Calculated properties

r2SCAN+rVV10 run on monoclinic CoNbO₄ (cobalt niobium oxide) in C2/m finished: calculated band gap = 1.2 eV
LDA run on tetragonal intermetallic TiGa₂ in I4₁/amd finished: calculated band gap = 0.0 eV
HSE06 run on rhombohedral MgHfO₃ (magnesium hafnium oxide) in R3c finished: calculated band gap = 7.0 eV
HSE06 run on hexagonal Sn₆GeO₈ in P6₃mc finished: calculated band gap = 2.6 eV
HSE06 run on AlSb (aluminum antimonide) finished: calculated band gap = 1.8 eV; vs experiment: band gap 1.6 eV
HSE06 run on tetragonal Al₂GeS in I4̄2d finished: calculated band gap = 1.8 eV
r²SCAN run on KTe in P63/mmc finished: calculated band gap = 0.0 eV
HSE06 run on trigonal WSe₁₁F₇₂ in P3̄ finished: calculated band gap = 6.5 eV
DD-RSH-CAM with spin-orbit coupling run on AgCd2InSe4 in I-42m finished: calculated band gap = 1.5 eV
HSE06 run on triclinic NiV₉O₁₅ (nickel vanadium oxide) in P1̄ finished: calculated band gap = 0.1 eV
HSE06 run on monoclinic As₂Se₃ in C2/m finished: calculated band gap = 1.1 eV; vs experiment: As2Se3 (amorphous): optical gap 1.8 eV (bulk glass)
r2SCANh run on tetragonal Ca₇SnMo₈O₃₂ (calcium tin molybdenum oxide) in I4̄ finished: calculated band gap = 3.1 eV
G0W0 with spin-orbit coupling run on monoclinic ZrW₂O₈ (zirconium tungsten oxide) in C2/m finished: calculated band gap = 5.2 eV; vs experiment: ZrW2O8 (P213): band gap 4.0 eV
HSE06 run on rhombohedral Ba₃H₅I in R3m finished: calculated band gap = 1.7 eV
HSE06 run on monoclinic VO₄Se in P2₁/c finished: calculated band gap = 3.8 eV
r²SCAN run on Sr6Cd5 in I4/mmm finished: calculated band gap = 0.0 eV
r²SCAN run on beta-LiAsSe₂ finished: calculated band gap = 0.9 eV; vs experiment: band gap 1.06 eV (powder)
r²SCAN run on monoclinic Ba₅SrTa₃₆O₉₆ (barium strontium tantalum oxide) in C2 finished: calculated band gap = 2.8 eV
r²SCAN run on monoclinic Mn₂RhSe₄ (manganese rhodium selenide) in C2/m finished: calculated band gap = 0.0 eV
r2SCAN+rVV10 run on BaZnBiAs in I4/mmm finished: calculated band gap = 0.0 eV
DD-r2SCANH with spin-orbit coupling run on trigonal CsCu₃S₂ (cesium copper sulfide) in P3̄m1 finished: calculated band gap = 3.2 eV
HSE06 run on orthorhombic intermetallic Tm₂Hg in Pnma (remark: 4f levels left out) finished: calculated band gap = 0.0 eV
HSE06 run on SnInCuS₄ thiospinel in Imma finished: calculated band gap = 1.3 eV; vs experiment: SnInCuS4 (alloy, Fd-3m): band gap 1.58 eV (80 K, photoluminescence)
HSE06 run on BaGe(AsO4)2 in C2/m finished: calculated band gap = 5.1 eV
HSE06 run on triclinic Be₂(BO₃)(OH)·H₂O in P1 finished: calculated band gap = 7.5 eV
HSE06 run on orthorhombic MgCd₂S₃ (magnesium cadmium sulfide) in Cmc2₁ finished: calculated band gap = 2.9 eV
r²SCAN run on tetragonal CaLaAlO₄ (calcium lanthanum aluminum oxide) in I4mm finished: calculated band gap = 3.5 eV
HSE06 run on orthorhombic Al₂Te₂Se in Imm2 finished: calculated band gap = 2.7 eV
HSE06 with spin-orbit coupling run on KNa2Sb in Fm-3m finished: calculated band gap = 1.3 eV; vs experiment: band gap 1.0 eV (cubic, p-type photocathode)
GW (G0W0@r2SCAN) run on hexagonal CsTaS₃ (cesium tantalum sulfide) in P6₃mc, start: r²SCAN finished: calculated band gap = 1.5 eV
r²SCAN run on Na7Sr8Mn8SnH48 in Cm finished: calculated band gap = 0.5 eV
r2SCANh run on rhombohedral In₁₅Ca₈SbO₃₂ in R3̄m, spin-unpolarized finished: calculated band gap = 1.7 eV